Calculations on Cs2K5O2I3 (space group I4/mmm) with r²SCAN+rVV10 yield a computed band-gap energy of 1.7 eV.
Calculations on rhombohedral Ge$_4$Te$_3$S (space group R3m) with HSE06 yield a computed band-gap energy of 0.5 eV.
Calculations on HgICl (space group I212121) with DD-RSH-CAM with spin-orbit coupling yield a computed band-gap energy of 3.5 eV.
With an optimally tuned hybrid, we obtain for rhombohedral potassium chlorate (KClO$_3$) (space group R3m) a computed band-gap energy of 10.0 eV. When KClO3 (P21/m) is measured, the band gap is 8.0 eV (reflection and photoemission yield spectra).
Calculations on monoclinic CuTeI (space group P2$_1$/c) with HSE06 yield a computed band-gap energy of 0.8 eV. As measured, CuTeI (I41/amd) has an optical gap of 1.4 eV (single crystal, 298 K, spectral reflectance).
With r2SCAN, we obtain for cubic AlBe$_3$Cu$_4$ (space group Im$\bar{3}$m) a computed band-gap energy of 0.0 eV.
Calculations on orthorhombic TaO$_5$As (space group Pnma) with r2SCAN yield a computed band-gap energy of 4.4 eV.
With HSE06, we obtain for 1T-Lu2CCl2 (space group P-3m1) a computed band-gap energy of 1.6 eV.
Calculations on triclinic TiZr$_{11}$O$_{24}$ (space group P1) with HSE06 yield a computed band-gap energy of 4.6 eV.
Calculations on tetragonal InAuTi$_2$ (space group I4/mmm) (no spin) with r2SCAN yield a computed band-gap energy of 0.0 eV.
Calculations on rhombohedral barium titanate with HSE06 yield a computed band-gap energy of 3.8 eV. Measurements on BaTiO3 (perovskite, P4mm) find a band gap of 3.3 eV (approximate).
With r²SCAN+rVV10, we obtain for tetragonal Au$_2$HgSiTe$_4$ (space group I$\bar{4}$2m) a computed band-gap energy of 0.0 eV.
With HSE06, we obtain for boron oxide-II a computed band-gap energy of 10.7 eV. Measurements on B2O3 (α, hexagonal, P3121) find a band gap of 9.0 eV.
With r²SCAN+rVV10, we obtain for SiBPF10 (space group Cm) a computed band-gap energy of 6.2 eV.
Calculations on orthorhombic Hg$_2$AgAsO$_4$ (space group Pbam) with HSE06 yield a computed band-gap energy of 1.9 eV.
With HSE06, we obtain for monoclinic rubidium hexatitanate (Rb$_2$Ti$_6$O$_{13}$) (space group C2/m) a computed band-gap energy of 4.7 eV.
Calculations on zinc-blende beryllium selenide with DD-RSH-CAM with spin-orbit coupling yield a computed band-gap energy of 3.8 eV. In experiments on BeSe (F-43m), the band gap is 4.3 eV (adamantine, 300 K).
With HSE06, we obtain for triclinic Al$_{23}$AsO$_{36}$ (space group P1) a computed band-gap energy of 4.8 eV.
With HSE06, we obtain for monoclinic AuBiO$_2$ (space group C2/c) a computed band-gap energy of 1.4 eV.
With HSE06, we obtain for RbZn2SbTe (space group I4mm) a computed band-gap energy of 0.8 eV.
Calculations on tetragonal Th$_2$COF$_2$ (space group P$\bar{4}$m2) with HSE06 yield a computed band-gap energy of 2.4 eV.
Calculations on Hg2IF3 (space group Cm) with HSE06 yield a computed band-gap energy of 1.7 eV.
With HSE06, we obtain for alpha-zirconium nitride bromide a computed band-gap energy of 2.9 eV.
Calculations on orthorhombic In$_2$Ca$_3$N$_4$ (space group Pnnm) with HSE06 yield a computed band-gap energy of 1.7 eV.
Calculations on monoclinic RhAlO$_3$ (space group C2/m) with GW (G0W0 from r²SCAN) yield a computed band-gap energy of 3.3 eV.
Calculations on monoclinic InLaBaTe$_3$ (space group C2/m) with HSE06 yield a computed band-gap energy of 1.3 eV.
With r²SCAN+rVV10, we obtain for monoclinic NaGeTaO$_5$ (space group C2/c) a computed band-gap energy of 4.1 eV.
With r2SCAN, we obtain for triclinic Pb$_3$GeS$_4$ (space group P$\bar{1}$) a computed band-gap energy of 1.1 eV.
With HSE06, we obtain for orthorhombic GaAgSeS (space group Pmm2) a computed band-gap energy of 1.1 eV. As measured, GaAgSeS (alloy, I-42d) has a band gap of 2.33 eV (nanostructure, UV-vis absorption edge extrapolation).
Calculations on SrPd2As2 (space group P4/mmm) with r2SCAN yield a computed band-gap energy of 0.0 eV. When SrPd2As2 (ThCr2Si2 type, collapsed tetragonal, I4/mmm) is measured, the band gap is 0 eV (a metal, no gap).
Calculations on monoclinic barium iodate (Ba(IO$_3$)$_2$) (space group Cm) with HSE06 yield a computed band-gap energy of 4.3 eV.
Calculations on hexagonal NbLiN$_2$ (space group P6$_3$/mmc) with r2SCAN yield a computed band-gap energy of 0.9 eV.